Calculated properties

| Compound | Space group | System | Theory | Result | measured |
|---|---|---|---|---|---|
| C6H4ClNO2 | P-1 | at 1.5 GPa | HSE06+D3 | a 3.634 Å; lattice parameter b 5.607 Å; lattice constant c 14.35 Å; theoretical density 1.834 g/cc; mean nearest-neighbor separation 1.194 Å; minimum first-shell coordination distance d_min of C 1.079 Å | C6H4ClNO2 (P-1): a = 3.741, b = 5.761, c = 14.737 Å (single crystal, 90 K, single-crystal X-ray diffraction, on the paper's own axes) |
| vanadium gallium carbide V3GaC | Cmcm | at 1.5 GPa | r²SCAN | a 2.969 Å; lattice parameter b 10.13 Å; lattice constant c 7.927 Å; theoretical density 6.532 g/cc; mean nearest-neighbor separation 2.119 Å; minimum first-shell coordination distance d_min of C 2.005 Å | - |
| TiVN2 | C2/m | +1.5% uniaxial strain along [001] | r²SCAN | a 9.702 Å; lattice parameter b 2.938 Å; lattice constant c 5.268 Å; theoretical density 5.709 g/cc; mean nearest-neighbor separation 2.027 Å; minimum first-shell coordination distance d_min of Ti 2.025 Å | - |
| SnZn2GeAsSb3 | P1 | at 0.5 GPa | GGA-PBEsol | a 6.055 Å; lattice parameter b 6.066 Å; lattice constant c 7.397 Å; theoretical density 5.694 g/cc; mean nearest-neighbor separation 2.531 Å; minimum first-shell coordination distance d_min of Sb 2.594 Å | - |
| MoTiCN | R3m | - | r²SCAN | a 3.035 Å; lattice constant c 15.10 Å; theoretical density 7.026 g/cc; mean nearest-neighbor separation 2.124 Å | - |
| Ti-Zn-Sn compound Ti6ZnSn | P4/mmm | -1.5% (001) biaxial strain | r²SCAN | a 5.693 Å; lattice constant c 4.130 Å; theoretical density 5.848 g/cc; mean nearest-neighbor separation 2.813 Å; minimum first-shell coordination distance d_min of Ti 2.779 Å; largest Ti–ligand distance in the first coordination shell 2.917 Å | - |
| barium silver copper selenide BaAgCuSe2 | Cmme | - | HSE | a 6.038 Å; lattice parameter b 14.19 Å; lattice constant c 5.760 Å; theoretical density 6.281 g/cc; mean nearest-neighbor separation 2.604 Å | - |
| Zn3Mg3S5Se | P1 | - | r²SCAN | a 6.829 Å; lattice parameter b 6.848 Å; lattice constant c 7.500 Å; theoretical density 3.259 g/cc; mean nearest-neighbor separation 2.373 Å | - |
| Ti-Nb-Pd compound TiNbPd8 | P4/m | at 2 GPa | r²SCAN | a 6.240 Å; lattice constant c 3.835 Å; theoretical density 11.03 g/cc; mean nearest-neighbor separation 2.737 Å; minimum first-shell coordination distance d_min of Ti 2.730 Å; largest Ti–ligand distance in the first coordination shell 2.798 Å | - |
| Cu3Ti-type SnCu3 | - | uniaxially strained by +1.2% along [010] | r²SCAN | a 4.266 Å; lattice parameter b 5.539 Å; lattice constant c 4.779 Å; theoretical density 9.097 g/cc; mean nearest-neighbor separation 2.615 Å; minimum first-shell coordination distance d_min of Cu 2.585 Å | SnCu3 (Pmmn): a = 4.32, b = 5.49, c = 4.74 Å (diffraction, on the paper's own axes); unstrained SnCu3 (orthorhombic Cu3Ti type, Pmmn): density = 8.9 g/cm³ |
| Co-Cu-Al compound Co2CuAl | P4/mmm | - | GGA-PBEsol | a 3.574 Å; lattice constant c 3.491 Å; theoretical density 7.759 g/cc; mean nearest-neighbor separation 2.498 Å | - |
| LiZrPdAl | F-43m | - | r²SCAN | a 6.339 Å; theoretical density 6.038 g/cc; mean nearest-neighbor separation 2.745 Å | - |
| GaYB2O6 | R-3 | - | r²SCAN | a 4.762 Å; lattice constant c 15.51 Å; theoretical density 4.519 g/cc; mean nearest-neighbor separation 1.531 Å | - |
| cesium rubidium rhodium oxide Cs3RbRhO4 | Cm | - | r²SCAN | a 10.31 Å; lattice parameter b 6.689 Å; lattice constant c 6.575 Å; theoretical density 5.049 g/cc; mean nearest-neighbor separation 2.364 Å; lattice angle β of the conventional cell 109.2 deg | - |
| La-Au-Zn compound La4Au3Zn | Pmm2 | - | GGA-PBEsol | a 3.952 Å; lattice parameter b 4.714 Å; lattice constant c 11.38 Å; theoretical density 9.494 g/cc; mean nearest-neighbor separation 3.059 Å | - |
| potassium silver fluoride KAgF2 | Pmma | - | r²SCAN | a 6.219 Å; lattice parameter b 3.405 Å; theoretical density 4.715 g/cc; mean nearest-neighbor separation 2.525 Å | - |
| potassium barium iridium oxide K2BaIrO4 | I-4m2 | +2% (001) biaxial strain | HSE | a 6.453 Å; lattice constant c 7.028 Å; theoretical density 5.353 g/cc; mean nearest-neighbor separation 2.252 Å; minimum first-shell coordination distance d_min of Ba 2.903 Å; largest Ba–ligand distance in the first coordination shell 2.904 Å | - |
| BiOI | - | atomically thin sheet | r²SCAN | a 4.006 Å; mean nearest-neighbor separation 2.695 Å; z_max − z_min of the atomic positions 6.177 Å; minimum first-shell coordination distance d_min of Bi 2.347 Å; largest Bi–ligand distance in the first coordination shell 2.347 Å | - |
| ordered Mg0.2Hg0.8S | P3m1 | uniaxially strained by -1% along [1-100] | r²SCAN | a 4.140 Å; lattice constant c 33.95 Å; theoretical density 6.455 g/cc; mean nearest-neighbor separation 2.533 Å; minimum first-shell coordination distance d_min of Mg 2.445 Å; largest Mg–ligand distance in the first coordination shell 2.497 Å | - |
| Ca-Co compound Ca8Co | Fm-3m | - | r²SCAN | a 11.14 Å; theoretical density 1.823 g/cc; mean nearest-neighbor separation 2.979 Å | - |
| potassium thulium sulfide KTmS2 | R-3m | - | GGA-PBEsol | a 3.975 Å; lattice constant c 21.59 Å; theoretical density 4.590 g/cc; mean nearest-neighbor separation 2.819 Å | a = 3.976 Å (single crystal, single-crystal X-ray diffraction) |
| MnPt2Ni3 | Pmmm | - | GGA-PBEsol | a 2.661 Å; lattice parameter b 3.532 Å; lattice constant c 7.875 Å; theoretical density 13.94 g/cc; mean nearest-neighbor separation 2.530 Å; minimum first-shell coordination distance d_min of Ni 2.459 Å | - |
| BaSrZrS4 | I4mm | - | HSE | a 4.947 Å; lattice constant c 15.41 Å; theoretical density 3.913 g/cc; mean nearest-neighbor separation 2.640 Å | - |
| Sc5PSe4 | I4/m | - | r²SCAN | a 8.635 Å; lattice constant c 5.428 Å; theoretical density 4.691 g/cc; mean nearest-neighbor separation 2.622 Å; minimum first-shell coordination distance d_min of P 2.523 Å; largest P–ligand distance in the first coordination shell 2.714 Å | - |